Computed values

MACE-MPA-0 (machine-learned potential) run on tetragonal zirconium oxide (ZrO₂) (P4/nbm) finished: volume = 11.6 Å³/atom; vs observed: ZrO2 (P21/c): volume = 11.70 Å³/atom (diffraction)
HSE06 run on cubic potassium sodium phosphide (KNa₂P) (Fm-3m), (1 1 0) slab, 7.6 Å film finished: electron affinity = 2.66 eV
HSE06 run on monoclinic potassium tin hafnium selenide (K₂SnHfSe₄) (P2/m), Ga-for-Sn substitution, 1 in 4 finished: calculated widest gap near the Fermi level = 0.227 eV, calculated gap between filled and empty levels = 0.000 eV
PET-MAD-S 1.6 (machine-learned potential) run on tetragonal intermetallic AuAg₅ (1 0 1) (P4/mmm), 11.2 Å film finished: surface energy = 1.07 J/m2
r²SCAN run on trigonal intermetallic TiMo₂ (0001) (P-3m1), 8.3 Å film finished: mean distance to the nearest neighbour = 2.575 Å, distance between the film's outermost nuclei = 6.798 Å, shortest distance between two atoms = 2.454 Å
HSE06 run on NbGe (P213), (001) surface, 7.6 Å film finished: density of states within about 0.2 eV of the Fermi level = 0.445 states/eV per atom
PBEsol run on CaRhBi (Pnma) finished: lowest optical phonon at the zone centre (negative if imaginary) = 46.21 cm⁻¹
PBEsol run on tetragonal intermetallic Sc₄HfRu (P4/mmm), Y-for-Sc substitution (13-fold site), 1 in 16 finished: substitution energy = 0.46 eV
r²SCAN+D3(BJ) run on tetragonal hafnium tantalum selenide (HfTaSe) (P4/nmm) finished: lattice constant a = 3.479 Å, lattice constant c = 9.780 Å, density = 12.30 g/cm³, mean distance to the nearest neighbour = 2.739 Å, mean spacing of the layers = 9.780 Å
PBEsol+DMFT run on tetragonal barium iron phosphide (BaFeP) (P4/nmm), (1 0 0) slab, 9.5 Å film finished: largest lasting moment of a d shell in the paramagnet = 0.809 μB, largest instantaneous moment of a d shell = 1.806 μB, mass enhancement of the quasiparticles = 1.563
PBEsol run on two-layer pseudowollastonite (CaSiO3) (C2/c), Pt substituting for Si (site 1 of 2), 1 in 6 finished: net spin moment of the cell = 2 μB, largest spin moment on one atom = 0.692 μB
HSE06 run on K5AuP2 (R-3m), (11-20) surface, 5.6 Å film finished: ionization energy = 1.66 eV